Simulation summary

With DFT-PBEsol, we obtain for Ga4 Mn1 Ni1 [P4/mmm, #123] (in the MnNiSi₄ lattice) a net magnetization of 0.30 μB/atom. With DSH, we obtain for C₃HClTe₃ [P2₁/c, #14] (at 6 GPa) a calculated Eg^dir of 1.379 eV. With DFT-PBEsol, we obtain for Co2 Ir2 Ru3 [R-3m, #166] a density of states within about 0.2 eV of the Fermi energy of 1.186 states/eV per atom, a spin polarization near EF of -11.65 % and a maximum local spin moment of 1.401 μB. With r2SCAN-L, we obtain for Fe1 Pd3 [P6₃/mmc, #194] a net magnetization of 1.04 μB/atom. When Fe1 Pd3 (Pm-3m) is measured, the saturation moment per atom is 1.09 μB (experimental moment per formula unit). With PBEsol+DMFT, we obtain for Mo2 S4 Te2 Zr1 [P-3m1, #164] a max. long-lived d moment (PM state) of 0.125 μB, a max. instantaneous d moment of 1.841 μB and a quasiparticle mass enhancement factor m*/mb of 1.087. With r2SCAN+D3(BJ), we obtain for SnSSe [Ima2] a D_calc of 4.071 g/cm^3, a mean distance to the closest neighbouring atom of 2.465 Å, an a of 6.542 Å, a lattice parameter b of 9.092 Å, a unit cell dimension c of 6.303 Å and a ⟨d⟩ from the Sn site to its 4 NNs of 2.485 Å. With DFT-PBEsol, we obtain for Ca2 O8 Sn1 Ti2 [C2/m, #12] (under uniaxial strain of +3% in the [001] direction) (remark: doubtful) a reciprocal of the direction-averaged inverse hole effective mass of 2.510 m0. With LAK, we obtain for Ba4 Bi2 Cd1 N2 Sr1 [Cmmm, #65] (remark: doubtful: it includes the strain energy of another functional's geometry) a ΔHf of -0.78 eV atom⁻¹. With PET-OMat-S (machine-learned potential), we obtain for ordered CaZnGe₀.₅Sn₀.₅ [P-6m2, #187] a second-order elastic constant C44 of 34.06 GPa, a ν_VRH of 0.188, an aggregate compressional wave velocity VP of 4.396 km/s, a transverse elastic wave velocity in the polycrystal of 2.726 km/s and a Debye temperature derived from elastic moduli of 313.0 K. With rVV10, we obtain for copper(I) dicyanamide [Cmcm, #63] a ΔHf of 0.24 eV atom⁻¹. Calculations on CoPd2IrGe8 [C2] (at 6 GPa) with DFT-r2SCAN yield an a of 5.807 Å, a lattice parameter b of 11.22 Å, a unit cell dimension c of 5.745 Å, a D_calc of 9.270 g/cm^3, a mean distance to the closest neighbouring atom of 2.479 Å and a shortest Ir–neighbor distance in the first coordination shell of 2.543 Å. With GW (G0W0 from HSE06), we obtain for F4 Tl2 Zn1 [I4/mmm, #139] a calculated Eg^dir of 6.302 eV. With optB88-vdW+SOC, we obtain for Cl2 F6 Os1 [R-3, #148] a net magnetization of 0.20 μB/atom. With mTASK, we obtain for As2 S1 Se2 [C2/m, #12] (at 0.5 GPa) a CBM effective mass of 0.19 m0. With r2SCAN+rVV10, we obtain for Nb1 Se8 Ta2 W1 [Pmm2, #25] (under biaxial strain of +3% in the (010) plane) a V/N of 23.2 A^3/atom. With DFT-PBEsol, we obtain for lanthanum ferrite [R-3c, #167] (ferromagnetic alignment) an a of 5.427 Å, a unit cell dimension c of 13.09 Å, a D_calc of 7.244 g/cm^3 and a mean distance to the closest neighbouring atom of 2.033 Å. Experiment gives LaFeO3 (perovskite, Pnma) a density of 6.631 g/cm³ (from unit-cell volume). Calculations on LiNiC2O6 [R-3] with DFT-PBEsol yield a density of states within about 0.2 eV of the Fermi energy of 0.479 states/eV per atom and a spin polarization near EF of 100 %. Calculations on Al1 Ta2 W1 [P4/mmm, #123] with DFT-PBEsol yield a V/N of 16.6 A^3/atom. Calculations on Ca2CoNi3 [C2/m] with DFT-PBEsol yield an aggregate compressional wave velocity VP of 5.281 km/s, a transverse elastic wave velocity in the polycrystal of 2.862 km/s and a Debye temperature derived from elastic moduli of 388.5 K. Calculations on ordered Cs₀.₅Rb₀.₅NaCdO₂ [C2, #5] (under biaxial strain of -2.4% in the (001) plane) with TM yield a calculated VBM–CBM gap of 1.33 eV. Calculations on KAg3CdC6N6 [P312] with MACE-MPA-0 (machine-learned potential) (remark: doubtful: it relaxed to a cell whose proportions differ from the given one's by over 8%) yield an incompressibility of 26 GPa. With DFT-r2SCAN, we obtain for ecandrewsite (zinc metatitanate) (under biaxial strain of +1% in the (0001) plane) a CBM effective mass of 3.19 m0. Calculations on Co4 Ge3 Nb1 [I4/mmm, #139] with DFT-PBEsol yield a D_calc of 9.264 g/cm^3, a mean distance to the closest neighbouring atom of 2.466 Å, an a of 3.931 Å, a unit cell dimension c of 12.68 Å and a ⟨d⟩ from the Nb site to its 14 NNs of 2.735 Å. With DFT-PBEsol, we obtain for Ag1 Ge2 Sn1 Te4 [P2/m, #10] a V/N of 26.2 A^3/atom.